Q: What does optB88-vdW give for YAgSe2 (yttrium silver selenide) [P-421m, no. 113]?
A: The hole effective mass (harmonic mean over directions) is 0.557 mₑ.

Task: estimate the optB88-vdW result for D03 Fe3Ge.
Answer: volume per atom 11.7 Å³/atom
Measurements on Fe3Ge (P63/mmc) find a volume of 12.21 Å³/atom (diffraction).

Task: estimate the OFR2 result for ZrMoGe4 (zirconium molybdenum germanide) [Cmmm, no. 65].
Answer: mean density of states in a window of roughly ±0.2 eV centred on EF 0.385 states/eV per atom

Q: What does hybrid DFT (HSE06) give for BiRhF6 [R-3]?
A: The calculated direct gap Eg,dir is 4.104 eV.

Q: What does vdW-DF-cx give for In4NP3 [Cm]?
A: The calculated E_gap is 0.00 eV.

Task: estimate the hybrid DFT (HSE06) result for Mg2Sc2Cu intermetallic [I4/mmm, no. 139].
Answer: B0 56 GPa

Q: What does hybrid DFT (HSE06) give for ZrNbBi intermetallic [I4/mmm, no. 139]?
A: The lowest q = 0 optical phonon frequency ν_opt (minus sign if imaginary) is 71.46 cm^-1.

Task: estimate the hybrid DFT (HSE06) result for ordered Mg0.5Cd0.5O [R3m, no. 160] (remark: doubtful: it includes the strain energy of another functional's geometry).
Answer: energy relative to the R-3m phase 60.78 meV per atom

Q: What does DFT (PBEsol) give for ordered In0.75Ga0.25As0.25Sb0.75 [R3m, no. 160] (remark: without LO-TO splitting)?
A: The maximum zone-center phonon frequency (no LO-TO splitting) is 206 cm^-1.

Q: What does BEEF-vdW give for Ba2SrLa4O9 (barium strontium lanthanum oxide) [R3, no. 146]?
A: The mixing energy relative to Ba3La4O9 and Sr3La4O9 in the R3 structure is -2.042 meV per atom.

Task: estimate the MACE-MPA-0 (machine-learned potential) result for RbCuSe (rubidium copper selenide) [I4/mmm, no. 139].
Answer: volume per atom 36.6 Å³/atom

Q: What does DFT (r2SCAN) give for InGaAlVAs4 [Pm] (+1.6% uniaxial strain along [100]) (remark: without LO-TO splitting)?
A: The maximum zone-center phonon frequency (no LO-TO splitting) is 345 cm^-1.

Q: What does PET-MAD-S 1.6 (machine-learned potential) give for GaSe (gallium selenide) [Fm-3m, no. 225]?
A: The formation energy is -0.39 eV/atom.
As measured, GaSe (phase not stated) has a formation enthalpy of -145 kJ/mol (single crystal, 298.15 K, combustion and synthesis calorimetry).

Q: What does hybrid DFT (HSE06) give for Ag4Al intermetallic [C2/m, no. 12] (cell parameters taken from Ag4In)?
A: The mean density of states in a window of roughly ±0.2 eV centred on EF is 0.259 states/eV per atom.

Q: What does SevenNet-l3i5 (machine-learned potential) give for BaAlCu2 [R3m]?
A: The formation energy is -0.18 eV/atom.

Q: What does DFT (r2SCAN) give for InAsSnS [R3m]?
A: The mean density of states in a window of roughly ±0.2 eV centred on EF is 0.134 states/eV per atom.

Q: What does HSE06+D3(BJ) give for F4N2Nb [P-1, no. 2]?
A: The lowest q = 0 optical phonon frequency ν_opt (minus sign if imaginary) is 21.18 cm^-1.

Task: estimate the hybrid DFT (HSE06) result for MgFe2O3 (magnesium iron oxide) [C2/m, no. 12] (remark: not the ground state; doubtful).
Answer: calculated E_gap 2.67 eV

Q: What does hybrid DFT (HSE06) give for Ru6ZnSi [P4/mmm]?
A: The B0 is 293 GPa.

Q: What does DFT (PBEsol) give for MgMoO4 [P21/c]?
A: The B0 is 13 GPa.

Task: estimate the PET-OMAD-S (machine-learned potential) result for TaHfMo2P4 (tantalum hafnium molybdenum phosphide) [Pmm2, no. 25].
Answer: formation energy -0.94 eV/atom

Q: What does PET-MAD-S 1.6 (machine-learned potential) give for Cu2GeSSe2 [Imm2, no. 44] (remark: without LO-TO splitting)?
A: The maximum zone-center phonon frequency (no LO-TO splitting) is 299 cm^-1.

Task: estimate the HSE06+D3(BJ) result for BiSe2S3F [P1] (remark: doubtful).
Answer: hole effective mass (harmonic mean over directions) 0.335 mₑ

Task: estimate the DFT (r2SCAN) result for S6Si2Ti [P-31m, no. 162].
Answer: volume per atom 17.3 Å³/atom